Computed values

formula & space group & system & observed & functional & remark & result \\
\hline
ordered PbGeS₀.₅Se₀.₅Te & Pmm2, No. 25 & - & - & GGA-PBE & doubtful: the gap is so narrow that the bands may be inverted & electron effective mass 0.16 m_0 \\
Ti$_3$MoAl$_2$N$_2$ & P3m1, trigonal & B at the N position (next to 6 Ti), 1 in every 8 substituted & - & GGA-PBE & - & unit cell dimension a 3.021 angstrom; c lattice constant 13.56 angstrom; average bond length at the dopant site (6 nearest neighbors) 2.139 angstrom; volumetric strain based on volume per atom 1.497 % \\
InGaS$_2$ & R3m, rhombohedral & ultrathin sheet, 3-layer slab & - & PBE0@PBE & - & calculated E$_g$ 2.46 eV \\
Nb$_4$TeS$_3$Se$_4$ & - & ultrathin sheet & - & GGA-PBE & - & work function 4.86 eV \\
Ti$_3$NbSi$_8$ & Amm2, orthorhombic & - & - & r²SCAN & doubtful: it includes the strain energy of another functional's geometry & formation energy -0.51 eV per atom \\
LiNa$_2$CuSe$_2$ & P-6m2, hexagonal & - & - & GGA-PBEsol & - & unit cell dimension a 4.148 angstrom; c lattice constant 7.909 angstrom \\
TiVGe$_4$ & F222, orthorhombic & (110) slab, 8.5 Å slab & - & r²SCAN & doubtful & work function 4.06 eV \\
Sr$_4$In$_2$PN & Amm2, orthorhombic & (010) slab, 3.9 Å slab & - & r²SCAN+SOC & doubtful: it includes the strain energy of another functional's geometry & surface energy γ 0.63 J/m2 \\
InAlSe$_3$ & Cc, monoclinic & - & - & MACE-MPA-0 (machine-learned potential) & - & B$_0$ 25 GPa \\
LaPd$_2$In & P6$_3$/mmc, hexagonal & (10-10) slab, 12.0 Å slab & - & GGA-PBE & - & mean density of states in a window of roughly ±0.2 eV centred on E$_F$ 0.613 states/eV per atom \\
Pt$_2$Ni & - & (0001) slab, ~13 Å slab cut parallel to {111} of the cubic parent structure, with Ir occupying the outermost Pt sites & - & DFT-LDA & - & mean density of states in a window of roughly ±0.2 eV centred on E$_F$ 1.746 states/eV per atom; spin polarization ratio near the Fermi energy -9.51 %; largest on-site spin moment 0.667 μB \\
L10 NiZn & P4/mmm & (110) surface, 3.8 Å film & - & vdW-DF2 & - & work function 4.24 eV \\
zinc antimonite (ZnSb$_2$O$_4$) & P4$_2$/mbc, tetragonal & neutral interstitial Li, relative to the pure elements, supercell of 28 atoms & - & r²SCAN+D4 & doubtful: it includes the strain energy of another functional's geometry & formation energy E$_f$ 0.18 eV \\
Cd$_3$Br$_5$Cl & Cm, monoclinic & - & - & PBE+D3(BJ) & - & mean Cl–neighbor distance (3 nearest neighbors) 2.682 angstrom; mean Br–neighbor distance (3 nearest neighbors) 2.789 angstrom \\
hexagonal palladium monotelluride & - & - & - & GGA-PBEsol & - & mean density of states in a window of roughly ±0.4 eV centred on E$_F$ 0.491 states/eV per atom \\
BTO (BaTiO$_3$) & Pm, monoclinic & neutral O vacancy defect (next to 2 Ti), 30-atom simulation cell & - & GGA-PBEsol & doubtful: the moment doesn't fit the electron count, so bands are partly filled on this k-mesh & net magnetic moment of the simulation cell (spin only) 1.359 μB; largest on-site spin moment 0.161 μB \\
Al6PN2As3 & P31m & neutral Al-on-As antisite, 36-atom cell & - & r²SCAN & - & calculated HOMO-LUMO energy gap ΔE$_{HL}$ 0.050 eV \\
gallium(II) selenide (GaSe) & P6$_3$/mmc, hexagonal & - & GaSe (P-6m2): volume = 24.14 Å³/atom (diffraction) & MACE-MPA-0 (machine-learned potential) & - & cell volume per atom 21.9 Å³/atom \\
Be4TeO7 & F-43m & neutral O vacancy (4-fold site), 48-atom cell & - & HSE06@PBE & - & calculated widest DOS gap near the Fermi level E$_F$ 2.345 eV; calculated HOMO-LUMO energy gap ΔE$_{HL}$ 0.869 eV \\
L10 NiFe & - & - & Fe0.5Ni0.5 (alloy, Fm-3m): saturation moment per atom = 1.69 μB (experimental value quoted from Swartzendruber et al.) & WC & - & magnetic moment per atom 1.58 μB/atom \\
ZrTiO4 & Pmn21 & - & ZrTiO4 (alloy, Pbcn): band gap = 3.65 eV (diffuse reflectance at room temperature) & optB88-vdW & - & calculated min. direct gap 3.446 eV \\
Ta$_3$AlCN$_3$ & Pmm2, orthorhombic & - & - & GGA-PBE & - & cell volume per atom 10.5 Å³/atom \\
CoTi & Pm-3m, cubic & (110) slab, 6.2 Å slab & - & GGA-PBEsol & doubtful & work function 4.30 eV \\
HfTiSe$_4$ & P-3m1, trigonal & neutral Ti vacancy defect, 24-atom simulation cell & - & rev-vdW-DF2 & - & mean density of states in a window of roughly ±0.4 eV centred on E$_F$ 0.399 states/eV per atom \\
RuCo$_5$ & C2/m, monoclinic & - & - & r²SCAN & - & calculated E$_g$ 0.00 eV \\
rutile (titania) & - & (100) slab, 11.6 Å slab & TiO2 (P42/mnm): ionisation energy = 8.2 eV ((110) face) & HSE & - & ionization potential (IP) 8.65 eV \\
wurtzite indium(III) arsenide & P6$_3$mc, hexagonal & (11-20) slab, 6.6 Å slab & InAs (F-43m): surface energy = 0.43 J/m² (single crystal, (110) face, indentation) & GGA-PBE & - & surface energy γ 0.43 J/m2 \\
Si$_4$Ge$_3$C & P-43m, cubic & - & - & GGA-PBE & - & mean density of states in a window of roughly ±0.4 eV centred on E$_F$ 0.076 states/eV per atom \\
Ni2GeSi & Pmn21 & - & - & GGA-PBE & - & unit cell dimension a 3.392 angstrom; cell length b 5.329 angstrom; c lattice constant 5.740 angstrom; crystal density 6.981 g/cc; mean NN distance 2.322 angstrom; shortest interatomic contact 2.280 angstrom \\
BaSrTiSnO$_6$ & Pmm2, orthorhombic & - & - & MACE-MPA-0 (machine-learned potential) & - & Debye temperature Θ$_D$ from the average sound velocity 502.9 K \\
TaMoS$_2$Se$_2$ & Cm, monoclinic & ultrathin sheet, layer number N = 1 & - & DFT-LDA & - & calculated E$_g$ 0.00 eV \\
InGaNAs & P3m1, trigonal & - & - & SevenNet-0 (machine-learned potential) & - & lowest zone-center optical phonon frequency (negative if imaginary) 37.52 cm⁻¹ \\